How well do first-principles methods describe 1T-HfSe2 (P-3m1)?

Density. Calculations give 7.227 g/cm³ with rVV10, 7.64 g/cm³ with vdW-DF-cx, 7.31 g/cm³ with optB88-vdW, 7.56 g/cm³ with vdW-DF3-opt2, 7.692 g/cm³ with PBE+D3(BJ), 7.495 g/cm³ with rev-vdW-DF2, 7.38 g/cm³ with r2SCAN+rVV10, 7.424 g/cm³ with r2SCAN+D3(BJ), 7.49 g/cm³ with optB86b-vdW, 7.01 g/cm³ with r²SCAN, 7.38 g/cm³ with r2SCAN+D3, 7.3 g/cm³ with HSE06+D3 and 7.24 g/cm³ with r2SCAN+D4. Measurements give 7.46 g/cm³.

Electronic dielectric constant. Calculations give 12.67 with PBE+D3(BJ), 9.37 with r2SCAN+rVV10 shifted to the HSE06 gap, 9.49 with r2SCAN+rVV10 and r2SCAN, 9.49 with r2SCAN and r2SCAN+rVV10, 9.5 with r²SCAN and 8.67 with HSE. Experiment gives 8.05 (CdI2 type, in the basal plane, 298 K, infrared reflectance) and 7.25 (in the basal plane, FTIR micro-reflectance).

Lattice constant c. Calculations give 6.207 Å with r2SCAN+rVV10, 6.201 Å with rVV10, 6.171 Å with rev-vdW-DF2, 6.081 Å with PBE+D3(BJ), 6.199 Å with r2SCAN+D3(BJ) and 6.332 Å with HSE06+D3. In the lab it is 6.159 Å (octahedral coordination).